First-principles data

Mg<sub>2</sub>Si (P6<sub>3</sub>/mmc, hexagonal) / r²SCAN / formation energy: 0.2 eV per atom; vs measured: Mg2Si (Fm-3m): formation enthalpy -67 kJ/mol, or -0.23 eV/atom
Cs3KAuCl3 (P4/mmm) / MACE-MPA-0 (machine-learned potential) / formation energy: -1.6 eV per atom
Cs2LiAlH6 (P-3m1) / GGA-PBEsol / K<sub>0</sub>: 20 GPa
CaCu<sub>2</sub>SiS<sub>4</sub> (I-42m, tetragonal), -0.8% uniaxial strain along [100] / DFT-LDA / strain energy E<sub>s</sub>: 0.144 meV per atom / uniaxial stress σ (positive in tension): -0.311 GPa
Sc<sub>2</sub>Rh<sub>3</sub>In<sub>2</sub> (R-3m, rhombohedral) / r2SCAN+SOC / formation energy: -0.8 eV per atom
CdZn<sub>5</sub>STe<sub>4</sub>Se (Cm, monoclinic) / PET-OMAD-S (machine-learned potential) / Hill shear modulus: 23.19 GPa / Hill Young's modulus E<sub>H</sub>: 60.49 GPa / max. Γ phonon freq. (computed cell): 292.5 1/cm / mixing energy relative to CdZn<sub>5</sub>SSe<sub>5</sub> and CdZn<sub>5</sub>STe<sub>5</sub> in the Cm structure: 10.41 meV per atom / Voigt-Reuss-Hill Poisson ratio ν<sub>VRH</sub>: 0.304 / polycrystalline longitudinal sound velocity: 3.849 km s⁻¹
PbSi<sub>5</sub>C<sub>2</sub> (Amm2, orthorhombic) / HSE / electronic density of states near the Fermi level (within about 0.2 eV): 0.146 states/eV per atom
Rb2CsKAg4Te4 (C2/m) / HSE / max. Γ phonon freq. (computed cell): 140.8 1/cm / mixing energy relative to RbKAg<sub>2</sub>Te<sub>2</sub> and RbCsAg<sub>2</sub>Te<sub>2</sub> in the P-3m1 structure: 7.177 meV per atom
ZrIr2Li (P4/mmm), on the lattice of ZrIr2Zn / vdW-DF2 / electronic density of states near the Fermi level (within about 0.2 eV): 0.650 states/eV per atom
1T-VSe<sub>2</sub>, +4.5% shear strain between [1-100] and [11-20] / DFT-LDA (remark: doubtful; without LO-TO splitting) / ω<sub>max</sub>(Γ): 365 1/cm
Hf<sub>8</sub>Rh<sub>2</sub>AgAu (I4/mmm, tetragonal) / PET-MAD-S 1.6 (machine-learned potential) / volume: 20 Å³/atom
LaSc3InN5 (Imm2) / PET-OMAD-S (machine-learned potential) / volume: 13 Å³/atom
Ca<sub>2</sub>InSn (P4/mmm, tetragonal) / r²SCAN / theoretical density: 4.684 g cm⁻³ / average nearest-neighbour interatomic distance: 3.357 Å / cell parameter a: 4.953 Å / c lattice constant: 4.534 Å / average of the 8 shortest interatomic distances from the In site: 3.357 Å
V<sub>2</sub>S<sub>3</sub>Se (Pm, monoclinic) / DFT-LDA (remark: doubtful: it includes the strain energy of another functional's geometry) / formation energy: -1.0 eV per atom
In3Ga2AsSb4 (R3m), -2.25% uniaxial strain along [0001] / PET-OMAD-S (machine-learned potential) / volume: 31 Å³/atom
Be<sub>4</sub>GeSn (R-3m, rhombohedral) / PET-OMAD-S (machine-learned potential) / K<sub>0</sub>: 86 GPa
Li7O2I3 (I4/mmm) / vdW-DF3-opt1 / orientationally averaged effective hole mass (harmonic average): 2.183 m₀
CaMoB4 (P6/mmm) / SevenNet-0 (machine-learned potential) / lowest zone-center optical phonon frequency (negative if imaginary): -252.3 1/cm
Ca4N2ClI (P-6m2), -2% uniaxial strain along [11-20] / GGA-PBEsol / lowest zone-center optical phonon frequency (negative if imaginary): 63.15 1/cm
CrAu4 (C2/m), +4.5% biaxial strain in the (001) plane / GGA-PBEsol / electronic density of states near the Fermi level (within about 0.4 eV): 0.507 states/eV per atom / max. Γ phonon freq. (computed cell): 195.4 1/cm / maximum atom-resolved spin moment: 3.587 μ_B / strain energy E<sub>s</sub>: 32.13 meV per atom / mean in-plane stress σ<sub>∥</sub> (positive = tensile): 6.040 GPa; vs measured: unstrained CrAu4 (Au4X structure, I4/m): ordered moment 3.2 μB (for Cr, literature magnetic measurement)
Nb<sub>3</sub>Pt<sub>4</sub> (I4/mmm, tetragonal) / r²SCAN / electronic density of states near the Fermi level (within about 0.2 eV): 0.576 states/eV per atom
W<sub>8</sub>NbMo (P-1, triclinic) / GGA-PBEsol (remark: doubtful) / electronic density of states near the Fermi level (within about 0.2 eV): 0.465 states/eV per atom
Sr<sub>2</sub>BiI (R-3m, rhombohedral) / HSE / theoretical bandgap energy: 1.6 eV
ScCu<sub>2</sub>Ga<sub>3</sub> (P6/mmm, hexagonal) / r²SCAN / theoretical density: 6.892 g cm⁻³ / average nearest-neighbour interatomic distance: 2.572 Å / cell parameter a: 5.151 Å / c lattice constant: 3.998 Å / average of the 8 shortest interatomic distances from the Ga site: 2.533 Å